First-principles data

| Crystal | Symmetry | Case | Theory | Remark | Result | measured |
|---|---|---|---|---|---|---|
| LiCdPS4 | No. 82 | - | r2SCAN | without LO-TO splitting | top zone-centre optical mode 549 1/cm | - |
| trigonal LiNbO3 | - | +0.5% equibiaxial strain in (11-20) | r2SCAN | - | softest optical mode frequency at q = 0 (negative if unstable) 154.3 1/cm | - |
| Rb4HClBr2 | No. 10 | - | HSE06 | - | computed bandgap 4.48 eV | - |
| cubic ZnS | - | (110) biaxial strain, ε∥ = +1.6%, ε⊥ = 0 | PET-MAD-S 1.6 (machine-learned potential) | - | E_strained − E_unstrained 5.409 meV per atom; half-trace of the in-plane stress tensor (compression negative) 2.668 GPa | - |
| Hf2TaSe2Te4 | No. 156 | - | r2SCAN+rVV10 | - | average volume per atom 27.6 Å^3/atom | - |
| Fr2NaGaCl5F | No. 107 | - | PBEsol | - | formation energy per atom -1.85 eV atom⁻¹ | - |
| ScZrRh2 | No. 225 | - | PET-OMAD-S (machine-learned potential) | - | average volume per atom 16.7 Å^3/atom | - |
| NbCoIrSi2 | No. 119 | - | PET-OMat-S (machine-learned potential) | - | elastic stiffness coefficient c44 55.98 GPa; νH 0.333; longitudinal sound velocity vl (polycrystalline) 5.685 km/s; transverse elastic wave velocity in the polycrystal 2.842 km/s; elastic-constant Debye temperature TD 392.6 K | - |
| InCdGaF6 | No. 149 | +3.6% equibiaxial strain in (0001) | PBEsol | - | softest optical mode frequency at q = 0 (negative if unstable) 51.14 1/cm; mean electronic dielectric constant ε∞ 2.881; direction-averaged n(0) 1.697 | - |
| HfZrTi4 | Immm | - | r2SCAN | - | average volume per atom 19.1 Å^3/atom | - |
| NbIr | P4/mmm | -0.5% uniaxial strain along [100] | r2SCAN | - | average volume per atom 15.8 Å^3/atom | unstrained NbIr (P4/mmm): volume = 15.65 Å³/atom (diffraction) |
| CuPt-ordered Ga2PAs | - | - | PBEsol | - | elastic stiffness coefficient c33 158.2 GPa; elastic stiffness coefficient c44 42.52 GPa; νH 0.240; hardness (Vickers, empirical estimate) 7.236 GPa; longitudinal sound velocity vl (polycrystalline) 5.423 km/s; transverse elastic wave velocity in the polycrystal 3.170 km/s | - |
| Y2Ge2O7 | No. 12 | - | HSE06 | - | computed min. direct gap 5.901 eV | - |
| SnSi2 | No. 119 | - | r2SCAN | - | average volume per atom 24.6 Å^3/atom | - |
| LaLuZrGa2 | No. 119 | - | AM05 | - | average volume per atom 24.0 Å^3/atom | - |
| Lu2AgSn | No. 225 | - | PET-OMat-S (machine-learned potential) | without LO-TO splitting | top zone-centre optical mode 128 1/cm | - |
| Zr3FeZn2 | No. 123 | - | PET-OMat-S (machine-learned potential) | without LO-TO splitting | top zone-centre optical mode 212 1/cm | - |
| ScRhCuMg | No. 216 | - | LAK | - | N(E) within ~0.2 eV of EF 0.597 states/eV per atom; avg. Fermi velocity vF 5.075 10⁵ m/s | - |
| Pb3CdS2Se2 | No. 160 | - | PBEsol | doubtful | electron band mass 0.14 m0 | - |
| WCu2Ni | No. 123 | in the unit cell of WRu2Ni | LDA | - | net spin moment 0.35 μB/atom | - |
| Ti3Te | Pm-3n | - | r2SCAN | - | compression modulus 125 GPa | - |
| BaLa2ZrO6 | No. 146 | - | mBEEF | - | mh* (harmonic average over directions) 1.710 m0 | - |
| MgHgZn2S4 | No. 160 | -2.4% equibiaxial strain in (0001) | HSE06 | without LO-TO splitting | top zone-centre optical mode 395 1/cm | - |
| Lu2VAsO8 | No. 119 | - | LDA+U | - | electron band mass 2.11 m0 | - |
| Pd2PtAl | P4/mmm | - | PET-OMat-S (machine-learned potential) | - | elastic stiffness coefficient c44 87.38 GPa; νH 0.350; longitudinal sound velocity vl (polycrystalline) 4.590 km/s; transverse elastic wave velocity in the polycrystal 2.202 km/s; elastic-constant Debye temperature TD 299.9 K | - |
| BaAuZn2Si | I4mm | - | HSE06 | - | computed bandgap 0.00 eV | - |
| CaMgBiCl | R-3m | - | rVV10 | - | electron band mass 0.13 m0 | - |
| Ag2InAlS2Se2 | No. 1 | - | MACE-MPA-0 (machine-learned potential) | - | compression modulus 49 GPa | - |
| NaCu2PSeS3 | Cm | - | PBEsol | - | mean electronic dielectric constant ε∞ 8.032; direction-averaged n(0) 2.834 | - |
| GaBP2 | No. 115 | +1.2% equibiaxial strain in (110) | WC | - | average volume per atom 16.0 Å^3/atom | - |
| BaCo2F6 | No. 162 | under uniaxial strain of +1.6% in the [11-20] direction | HSE06 | without LO-TO splitting | top zone-centre optical mode 439 1/cm | - |
| NaScS2 | No. 164 | - | OFR2 | - | electron band mass 0.92 m0 | - |